DFT results

[DFT-r2SCAN] rocksalt PaAs: mean atomic volume = 24 A^3/atom
[r2SCAN+rVV10] I1 La2 (No. 194), no spin: mean atomic volume = 37 A^3/atom
[DFT-r2SCAN] N6 Re1 V1 Y2 (No. 146): mass density = 7.08 g/cm3, decomposition energy (negative if stable) = 53 meV atom⁻¹, cohesive energy = 5.98 eV per atom
[r2SCAN+rVV10] C6 Cs2 Fe1 Li1 N6 (No. 225): mass density = 2.83 g/cm3, decomposition energy (negative if stable) = 132 meV atom⁻¹, cohesive energy = 5.41 eV per atom
[DFT-r2SCAN] K1 Mn1 S2 (No. 15): maximum magnetic moment on an individual atom = 3.31 Bohr magnetons, magnetisation μ_0M = 0.00 T, energy advantage of parallel spin alignment over the best alternative arrangement = -167 meV per magnetic atom
[r2SCAN+U] Cl7 Co2 W1 (No. 26): maximum magnetic moment on an individual atom = 2.58 Bohr magnetons, magnetisation μ_0M = 0.00 T, energy advantage of parallel spin alignment over the best alternative arrangement = -97 meV per magnetic atom
[DFT-r2SCAN] AgSbO3 (silver antimonate) (No. 227): mass density = 6.78 g/cm3, cohesive energy = 3.94 eV per atom
[DFT-r2SCAN] Ba4 Fe2 O11 Po2 (No. 8): computed smallest direct band-gap energy E_g,dir = 1.80 eV
[r2SCAN+rVV10] Br1 Cl5 Pd3 (No. 2): E_f = -0.6 eV per atom
[DFT-r2SCAN] Ag1 Au3 Lu2 Y2 (No. 119): K_0 = 93 GPa
[DFT-r2SCAN] MnFeIr2 (P4/mmm): E_f = -0.3 eV per atom
[evGW0 from r2SCAN] Cd3 Cs1 Li1 O4 (No. 8): smallest direct gap from eigenvalue self-consistent GW0 = 2.69 eV
[r2SCAN+U] Ca3UO6 (P21/c): mean atomic volume = 14 A^3/atom; vs lab value: Ca3UO6 (P21): volume = 14.16 Å³/atom (diffraction)
[DFT-PBE] cubic Laves phase NdMg2: E_f = -0.1 eV per atom
[DFT-r2SCAN] Li6PdBr6Cl2 (I4/mmm): E_f = -1.5 eV per atom
[DFT-r2SCAN] elpasolite K2NaScF6: mass density = 2.88 g/cm3, decomposition energy (negative if stable) = -27 meV atom⁻¹, cohesive energy = 4.79 eV per atom
[DFT-r2SCAN] Au3 Bi2 Rb3 (No. 166): E_f = -0.4 eV per atom
[DFT-r2SCAN] Cl2 O8 W3 (No. 168): net magnetic moment μ = 0.0 μ_B/atom
[DFT-HSE06] Al1 Te2 Tl1 (No. 119): computed band gap E_g = 0.9 eV
[r2SCAN+rVV10] In1 Sc1 Te2 (No. 164): mass density = 5.61 g/cm3, cohesive energy = 3.93 eV per atom, DOS(E_F) = 0.125 per eV per atom
[r2SCAN+rVV10] Ta4WReTe2 (P4mm): mean atomic volume = 20 A^3/atom
[DFT (LDA)] perovskite LuGaO3 (No. 62): E_f = -3.0 eV per atom
[DFT-PBE] Ca1 Ge2 Mn2 (No. 139): mean atomic volume = 18 A^3/atom; vs lab value: volume = 18.92 Å³/atom (diffraction)
[DFT-r2SCAN] Be1 Ca1 F6 K2 (No. 225): mean atomic volume = 13 A^3/atom
[DFT-r2SCAN] Li1 N4 Zr3 (No. 166): net magnetic moment μ = 0.0 μ_B/atom
[DFT-PBE] SrFeO4 (strontium ferrate(VI)) (No. 141): mean atomic volume = 16 A^3/atom
[r2SCAN+rVV10] Br3 F2 Nb1 (No. 82): mass density = 3.72 g/cm3, cohesive energy = 4.09 eV per atom
[DFT-HSE06] Al1 Cl6 In2 Li1 (No. 225): computed smallest direct band-gap energy E_g,dir = 4.12 eV
[DFT-PBE] As3 Fe2 Mn1 (No. 193): net magnetic moment μ = 0.0 μ_B/atom
[r2SCAN+rVV10] Br1 O1 Tl1 (No. 166): E_f = -0.7 eV per atom
[DFT-PBE] cotunnite lead(II) fluoride: mass density = 8.00 g/cm3, decomposition energy (negative if stable) = 22 meV atom⁻¹, cohesive energy = 4.10 eV per atom; vs lab value: density = 8.445 g/cm³ (orthorhombic), cohesive energy = 244.2 kcal/mol (PbCl2 type)
[r2SCAN+rVV10] Cl7 Pb2 Y1 (No. 36): mean atomic volume = 26 A^3/atom